First-principles data

Calculations on ordered Cd0.25Zn0.75Te0.25Se0.75 in Pm with r2SCAN meta-GGA yield a minimum optical phonon frequency ω_min at the Γ point (imaginary modes negative) of 45.40 cm-1. With GGA-PBEsol, we obtain for strontium cadmium oxide (SrCdO2) in R-3m a formation energy of -1.94 eV/atom. With r2SCAN+D4, we obtain for Ca2BrCl7 in P1 a mean clamped-ion dielectric constant of 3.640 and an orientationally averaged refractive index in the long-wavelength limit of 1.908. Calculations on GaAl2N3 in P-3m1 (at 6 GPa) with PBEsol on HSE06 bands + spin-orbit coupling yield a directionally averaged electron mobility at 300 K of 551.0 cm² V⁻¹ s⁻¹, an electron mobility in the ab plane at 300 K of 534.1 cm² V⁻¹ s⁻¹, a μn (∥ c, T = 300 K) of 584.9 cm² V⁻¹ s⁻¹, a one-third of the trace of the hole mobility tensor at 300 K of 34.49 cm² V⁻¹ s⁻¹, a basal-plane hole mobility at 300 K of 35.97 cm² V⁻¹ s⁻¹ and a c-axis hole mobility at 300 K of 31.54 cm² V⁻¹ s⁻¹. With DFT-LDA, we obtain for barium calcium bromide (BaCa2Br6) in P-31m an average volume per atom of 33.8 A^3/atom. Calculations on ordered AlP0.6As0.4 in R3m with GGA-PBEsol yield a calculated Eg of 1.22 eV. With r2SCAN meta-GGA, we obtain for TaZr2TiN4 in Cmmm (remark: doubtful: the k-mesh, or the interpolation on it, may be too coarse) a lattice parameter a of 6.319 Å, a cell length b of 8.914 Å and a c-axis lattice parameter of 3.155 Å. With LAK, we obtain for ordered Hf0.5Zr0.5RuSb in P-4m2 (+1.2% [110] uniaxial strain) an electronic density of states near the Fermi level (within about 0.2 eV) of 1.281 states/eV per atom, a strain energy Es of 1.370 meV per atom and a uniaxial stress σ (positive in tension) of 1.724 GPa. With MS-B86bl, we obtain for SrIr2In2 in I4/mmm a formation energy of -0.26 eV/atom. Calculations on Hf2W3 in R-3m with GGA-PBEsol yield an average volume per atom of 17.3 A^3/atom. Calculations on Sb2OS2 (antimony oxysulfide) in Cmc2_1 with DSH yield a calculated Eg of 1.29 eV. Calculations on ordered NdNiGe0.5Si0.5 in P-6m2 with GGA-PBEsol yield an average volume per atom of 18.7 A^3/atom. With r2SCAN meta-GGA, we obtain for Ba3OS2 in P-3m1 (+0.8% [1-100] uniaxial strain) a minimum optical phonon frequency ω_min at the Γ point (imaginary modes negative) of 53.64 cm-1. With DFT-LDA, we obtain for SeOF2 (seleninyl difluoride) in P1 (remark: without LO-TO splitting) a highest optical phonon frequency at Γ of 876 cm-1. With TM, we obtain for rock-salt InN in Fm-3m (+0.5% uniaxial strain along [111]) an average volume per atom of 12.7 A^3/atom. When unstrained InN (P63mc) is measured, the volume is 15.39 Å³/atom (diffraction). Calculations on barium hafnium palladium oxide (Ba2HfPdO6) in Fm-3m with PET-OMat-S+D3(BJ) (machine-learned potential) yield an average volume per atom of 13.7 A^3/atom. With GGA-PBEsol, we obtain for Hf2TaCN in R3m (remark: without LO-TO splitting) a highest optical phonon frequency at Γ of 604 cm-1. With vdW-DF-C09, we obtain for KMgCuS2 in P2/c (+4.5% shear strain between [001] and [010]) a calculated Eg (direct) of 2.548 eV. Calculations on barium silver germanide (BaAgGe) in P4/nmm with r2SCAN meta-GGA yield an average volume per atom of 28.0 A^3/atom. Calculations on Hf3Ge3N8 in R-3m (biaxial ε∥ = -1.5%, (11-20) plane) with PBE0 yield a calculated Eg (direct) of 3.507 eV. Calculations on SnPb5Te6 in P-31m with HSE06 hybrid DFT yield a G_VRH of 21.55 GPa, a VRH-averaged elastic modulus E of 54.97 GPa, a maximum zone-centre vibrational frequency of the computational cell of 108.5 cm-1, a mixing energy relative to PbTe and SnTe in the P63/mmc structure of 1.940 meV per atom, an isotropic Poisson ratio (VRH) of 0.275 and a longitudinal acoustic velocity (polycrystalline average) of 3.017 km/s. Calculations on ordered Ta1.5Nb1.5Pt in Pmm2 with GGA-PBEsol yield an electronic density of states near the Fermi level (within about 0.2 eV) of 1.183 states/eV per atom, a G_VRH of 97.06 GPa, a VRH-averaged elastic modulus E of 255.7 GPa, an isotropic Poisson ratio (VRH) of 0.317, a longitudinal acoustic velocity (polycrystalline average) of 4.937 km/s and a polycrystalline transverse sound velocity of 2.554 km/s. With rVV10, we obtain for zirconium titanium telluride (Zr2TiTe6) in R-3 (remark: without LO-TO splitting) a highest optical phonon frequency at Γ of 218 cm-1. With HSE06 hybrid DFT, we obtain for intermetallic Zr6WPt in I4/mmm (at 1.5 GPa) an electronic density of states near the Fermi level (within about 0.2 eV) of 0.770 states/eV per atom.